Simulation summary

Measurements on bulk NaBi (L1_0, P4/mmm) find a band gap of 0 eV (a metal, no gap). The (110) surface plane of CuAu-type NaBi (9.7 Å thick layer) was studied in GGA-PBEsol, where its computed bandgap equals 0.00 eV.
The (11-20) surface plane of CoNiGe2Si2 (R-3m) (5.8 Å thick layer) was studied in GGA-PBE, where its computed bandgap equals 0.00 eV.
In the lab, bulk LaCo2B2 (I4/mmm) shows a band gap of 0 eV (metallic, no gap). Within GGA-PBE, the (100) surface of LaCo2B2 (I4/mmm) (7.1 Å film) is found to have a computed bandgap of 0.00 eV.
In the lab, bulk MoGe2 (phase not stated) shows a band gap of 0 eV (metallic, no gap). The (001) surface plane of α-molybdenum digermanide (17.1 Å thick layer) was studied in GGA-PBE, where its computed bandgap equals 0.00 eV.
When bulk InF3 (R-3c) is measured, the band gap is 8.2 eV. Within DFT-LDA, the (11-20) surface of InF3 (R-3c) (10.8 Å film) is found to have a computed bandgap of 2.61 eV.
Within HSE, a two-dimensional (2D) nanosheet of ordered Sn0.5Ge0.5Te is found to have a computed bandgap of 1.08 eV.
Within GGA-PBE, the (001) surface plane of B20 rhodium monosilicide (7.1 Å thick layer) is found to have a computed bandgap of 0.00 eV.
Within r2SCAN+rVV10, a two-dimensional (2D) nanosheet of ordered GeSe0.5Te0.5 (Pmc21) (1-layer slab) is found to have a computed bandgap of 1.03 eV.
Experiment gives bulk Mn3Pt (cubic L1_2, Pm-3m) a band gap of 0 eV (metallic, no gap). The (0001) surface plane of Mn3Pt (P63/mmc) (7.9 Å thick layer) was studied in GGA-PBE (remark: doubtful), where its computed bandgap equals 0.00 eV.
In experiments on bulk Cs2O (R-3m), the band gap is 1.65 eV (powder, 4.2 K, optical absorption). Within HSE06@PBE, the (11-20) surface of Cs2O (R-3m) (10.7 Å film) is found to have a computed bandgap of 1.81 eV.
Within PBE0@PBE, the (001) surface plane of ordered Ge0.5Si0.5O2 (P21/c) (9.3 Å thick layer) is found to have a computed bandgap of 5.27 eV.
rutile-type calcium dibromide was studied in SCAN, where its computed bandgap equals 5.00 eV.